DFT results

Within HSE06, La2Ru3CoPb4 (space group P-4m2) is found to have a calculated band gap of 0.0 eV.
Within PBEsol+SOC, Ba2CoUO6 (space group Fm-3m) (remark: doubtful) is found to have a calculated band gap of 0.0 eV.
Within HISS, CuAl2-type AgIn2 (uniaxial strain ε = +0.75% along [001]) is found to have a calculated band gap of 0.0 eV. In experiments on unstrained AgIn2 (C16, I4/mcm), the band gap is 0 eV (a metal, no gap).
N (space group C2/m) (at 1 GPa) was studied in DD-RSH-CAM, where its calculated band gap equals 14.5 eV. Measurements on N2 (Pa-3) find an optical gap of 8.5 eV (film, 6 K, VUV absorption).
B2 CoFe (space group Pm-3m) (+1.6% uniaxial strain along [001]) was studied in HSE12s, where its calculated band gap equals 0.0 eV. As measured, unstrained CoFe (phase not stated) has a band gap of 0 eV (metallic, no gap).
Within r2SCAN0, BaCaAg2As2 (space group P-3m1) (uniaxial strain ε = -1.5% along [11-20]) is found to have a calculated band gap of 1.4 eV.
K2NiBr4 (space group I4/mmm) was studied in HSE06, where its calculated band gap equals 2.3 eV.
ScBN2 (space group P3m1) (on the lattice of AlBN2) was studied in HSEsol, where its calculated band gap equals 0.0 eV.
Within PBEsol, CrRuP (space group Pnma) ((001) biaxial strain, ε = +0.8%) (remark: doubtful: the gap is so narrow that the bands may be crossed or inverted) is found to have a calculated band gap of 0.1 eV.
Within PBEsol, GdCu2 (space group Imma) ((001) biaxial strain, ε = +1.5%) is found to have a calculated band gap of 0.0 eV.
Pt3Ir2Co5 (space group P3m1) was studied in PBEsol+DMFT, where its calculated band gap equals 0.0 eV.
Within evGW0@r2SCAN, HfTi7O16 (space group P1) (-2% uniaxial strain along [001]) is found to have a calculated band gap of 4.2 eV.
Within HSE06, RuPb2 (space group P4/mmm) is found to have a calculated band gap of 0.0 eV.
HfTe5 (space group Cmcm) was studied in r2SCAN+rVV10, where its calculated band gap equals 0.0 eV. As measured, it has a band gap of 0.03 eV (single crystal, 185 K, ARPES).
Within MS-PBEl, Ti2CrIr2CuGa2 (space group P-4m2) is found to have a calculated band gap of 0.0 eV.
C2F6Hg2O6S2 (space group P-1) was studied in rVV10, where its calculated band gap equals 3.2 eV.